- HfGe₂SiO₈ [Pmmm, orthorhombic]: PBEsol cell volume per atom 10 Å³/atom
- Ta₃VO₁₀ [Cm, monoclinic]: PBEsol (remark: doubtful) harmonic mean of the directional hole effective masses 1.743 m0
- Na2AgScF6 [Fm-3m]: PET-MAD-S 1.6 (machine-learned potential) cell volume per atom 16 Å³/atom
- BiTeCl, sheet, uniaxially strained by +1.6% along a shortest lattice vector, transverse dimensions unchanged: SevenNet-0 (machine-learned potential) elastic strain energy 0.877 meV per atom, uniaxial membrane stress (negative in compression) 0.321 N/m
- CdZn₃S₄ [Cm, monoclinic], under 12 GPa pressure: PBE+D3(BJ) harmonic mean of the directional hole effective masses 0.456 m0
- Li₂GeTeO₆ [R3, rhombohedral]: LDA calculated direct band gap 1.760 eV; vs lab value: band gap 4.65 eV (powder, diffuse reflectance)
- Sn2Si3Ge5 [R3m]: PBE unit cell dimension a 4.129 Å, unit-cell parameter c 50.78 Å, ρ_calc 4.551 g/cc, average nearest-neighbor distance ⟨dNN⟩ 2.485 Å, shortest center-to-vertex distance in the Si coordination polyhedron 2.413 Å, largest Si–ligand distance in the first coordination shell 2.499 Å
- HfSn₃O₈ [Cmmm, orthorhombic], under 4.5 GPa pressure: r2SCAN largest Hf–ligand distance in the first coordination shell 2.188 Å, relative volume change -1.795 %
- InGa₇Te₃Se₅ [P3m1, trigonal], applied [112̄0]–[0001] shear of +3.38%: PBE+D3(BJ) average nearest-neighbor distance ⟨dNN⟩ 2.530 Å, shortest center-to-vertex distance in the In coordination polyhedron 2.618 Å, largest In–ligand distance in the first coordination shell 2.635 Å
- HfCo₂NiSi₄ [Pm, monoclinic]: PET-OMat-S (machine-learned potential) compression modulus 158 GPa
- CuBiSe₂ [R3m, rhombohedral]: MACE-MPA-0 (machine-learned potential) cell volume per atom 28 Å³/atom
- rocksalt LaAs [Fm3̄m, cubic], under 3 GPa pressure: PBEsol unit cell dimension a 6.034 Å, ρ_calc 6.464 g/cc, average nearest-neighbor distance ⟨dNN⟩ 3.017 Å, shortest center-to-vertex distance in the La coordination polyhedron 3.017 Å, largest La–ligand distance in the first coordination shell 3.017 Å, relative volume change -3.798 %; vs lab value: LaAs (rock salt, Fm-3m) at ambient pressure: a = 6.14 Å
- MgZn₂O₃ [Cm, monoclinic], Cm-ordered, unlike-pair fraction 50%: rigid-ion Morse (force field) total energy minus that of the Cm configuration in which 44% of pairs are unlike -0.537 meV per atom
- SrZn₂Ga₂ [P4/nmm, tetragonal]: WC electronic density of states near the Fermi level (within about 0.2 eV) 0.357 states/eV per atom
- KLiNb2O6 [R3m], +1.6% biaxial strain in the (0001) plane: r2SCAN (remark: doubtful) harmonic mean of the directional hole effective masses 2.193 m0
- TiCoCuAl [P4mm, tetragonal]: PBE cell volume per atom 13 Å³/atom
- Ta₂Nb₃C₂N₃ [Amm2, orthorhombic], +2% (001) biaxial strain: r2SCAN cell volume per atom 11 Å³/atom
- B2 NiAl [Pm3̄m, cubic], applied [110]–[001] shear of +1.5%: r2SCAN electronic density of states near the Fermi level (within about 0.2 eV) 0.400 states/eV per atom, average band velocity magnitude at EF 7.541 10⁵ m/s, elastic strain energy 1.064 meV per atom, shear stress component 1.954 GPa
- TiNbAl₄ [Amm2, orthorhombic]: r2SCAN electronic density of states near the Fermi level (within about 0.2 eV) 0.379 states/eV per atom
- δ2-MoN: LDA (remark: doubtful) polycrystalline longitudinal elastic wave velocity vl 7.814 km s⁻¹
- Sr2NI [R-3m]: r2SCAN calculated Eg 2.3 eV
- Co2CuAl [P-6m2]: MACE-MPA-0 (machine-learned potential) compression modulus 146 GPa
- Cd3GaC [Pm-3m]: LDA compression modulus 81 GPa
- ZnZrO2Se [P4/mmm], on the lattice of CdZrO2Se: PBE calculated Eg 0.0 eV
- Ca₂Hf₂SiCl₅ [Immm, orthorhombic]: PET-OMAD-S (machine-learned potential) compression modulus 43 GPa
- TaWSn2S8 [Pmm2]: PBE+D3(BJ) cell volume per atom 21 Å³/atom
- GeSi₇ [P4̄3m, cubic], -0.75% (001) biaxial strain: PBEsol elastic strain energy 1.180 meV per atom, average in-plane stress (tensile positive) -1.259 GPa
- V₂Re₃CoGa₂ [R3m, rhombohedral]: revTPSS (remark: doubtful: it includes the strain energy of another functional's geometry) formation enthalpy -0.1 eV atom⁻¹
- LuCu₄Al₈ [I4/mmm, tetragonal], +1% (001) biaxial strain: PET-MAD-S 1.6 (machine-learned potential) cell volume per atom 15 Å³/atom
- Ag₉InGeBi [P3m1, trigonal]: PBE electronic density of states near the Fermi level (within about 0.4 eV) 0.329 states/eV per atom
- TaNb₄N₅ [P6̄m2, hexagonal], +1.5% (0001) biaxial strain: PBE calculated Eg 0.0 eV
- Re2MoO9 [Cmmm]: revTPSS (remark: doubtful: it includes the strain energy of another functional's geometry) formation enthalpy -1.5 eV atom⁻¹